Within PBEsol, wurtzite MgO [P63mc] is found to have an elastic Debye temperature of 560.5 K, an elastic constant C11 of 190.9 GPa, an elastic constant C12 of 102.2 GPa, an elastic constant C13 of 97.54 GPa, an elastic constant C33 of 105.8 GPa and an elastic constant C44 of 60.93 GPa. In experiments on MgO (periclase, Fm-3m), the Debye temperature is 946 K (single crystal).

Within PBEsol, tetragonal NbMo3 [P4/mmm] is found to have an elastic Debye temperature of 443.2 K.

cubic Cu3AgBr4 [Pm-3m] was studied in PET-OMAD-S (machine-learned potential), where its elastic Debye temperature equals 150.2 K.

Within PBEsol, tetragonal HfH2 is found to have an elastic Debye temperature of 289.1 K.

monoclinic CdZn3Se4 [Cm] was studied in PBEsol, where its elastic Debye temperature equals 240.1 K.

Within PBEsol, tetragonal TaIrCo2 [P4/mmm] is found to have an elastic Debye temperature of 456.9 K.

HfZrN2 [P-6m2] was studied in r²SCAN, where its elastic Debye temperature equals 567.2 K.

Within r²SCAN, rock-salt LaS [Fm-3m] is found to have an elastic Debye temperature of 312.5 K. Experiment gives LaS (Fm-3m) a Debye temperature of 276 K (NaCl type, calorimetric, from specific heat at helium temperatures).

Within PBEsol, trigonal GaInN2 [P3m1] is found to have an elastic Debye temperature of 460.5 K.

Within r²SCAN, cubic ZnIn2 [Fm-3m] is found to have an elastic Debye temperature of 172.6 K.

KAg3Br4 [Pm-3m] was studied in PET-OMAD-S (machine-learned potential), where its elastic Debye temperature equals 157.9 K.

tetragonal Ge3Si [P-4m2] (under biaxial strain of -3% in the (001) plane) was studied in PBEsol, where its elastic Debye temperature equals 388.8 K.

Within PBEsol, tetragonal MoAs [I41md] is found to have an elastic Debye temperature of 421.6 K.

monoclinic Mg3As2 [C2/m] was studied in PBEsol, where its elastic Debye temperature equals 327.4 K.

orthorhombic NaLi2F3 [Immm] was studied in PET-MAD-S 1.6+D3(BJ) (machine-learned potential), where its elastic Debye temperature equals 605.1 K.

tetragonal TaNbC2 [P4/mmm] was studied in PBEsol, where its elastic Debye temperature equals 640.2 K.

Within r²SCAN, tetragonal NbCo2Al [P4/mmm] is found to have an elastic Debye temperature of 516.0 K.

Within PBEsol, tetragonal ZrVC2 [P4/mmm] is found to have an elastic Debye temperature of 795.6 K.

Within PET-OMAD-S (machine-learned potential), tetragonal AlP [I-4m2] is found to have an elastic Debye temperature of 518.2 K. When AlP (F-43m) is measured, the Debye temperature is 687 K (300 K).

chalcopyrite CuGaTe2 was studied in PBEsol, where its elastic Debye temperature equals 233.4 K. In the lab, it shows a Debye temperature of 183 K (chalcopyrite).

Within PBEsol, tetragonal WCu [P4/nmm] is found to have an elastic Debye temperature of 303.2 K.

Sr2Si [Pnma] was studied in PBEsol, where its elastic Debye temperature equals 238.1 K.

Within PBEsol, tetragonal MgCdTe2 [P-4m2] is found to have an elastic Debye temperature of 168.2 K.

Al was studied in PBEsol, where its elastic Debye temperature equals 469.8 K. As measured, it has a Debye temperature of 398 K (fcc).

Within PBEsol, HfNbSi [P3m1] is found to have an elastic Debye temperature of 273.5 K.

Within PBEsol, InN (uniaxially strained by -1% along [0001]) is found to have an elastic Debye temperature of 371.9 K. Experiment gives unstrained InN (P63mc) a Debye temperature of 660 K (298 K).

Within PBEsol, MnP-type PtGe [Pnma] is found to have an elastic Debye temperature of 281.5 K. Experimentally, it has a Debye temperature of 274 K (orthorhombic MnP-type, ceramic, calorimetric, low-temperature specific heat fit below 6 K).

cubic Hf [Fm-3m] was studied in optB88-vdW, where its elastic Debye temperature equals 219.4 K. Experimentally, Hf (P63/mmc) has a Debye temperature of 252 K (compiled low-temperature limit).

Within PBEsol, NaInS2 [R-3m] is found to have an elastic Debye temperature of 332.4 K.

hcp Ag [P63/mmc] was studied in PBEsol, where its elastic Debye temperature equals 238.4 K. In the lab, Ag (856-layer polytype, Fm-3m) shows a Debye temperature of 215 K (calorimetric, from temperature where cv = 2.856R).

Within PBEsol, cubic LuH2 [Fm-3m] (using the LaH2 cell parameters) is found to have an elastic Debye temperature of 264.5 K.

Within PBEsol, InGa2AlAs4 [I-42m] is found to have an elastic Debye temperature of 311.8 K.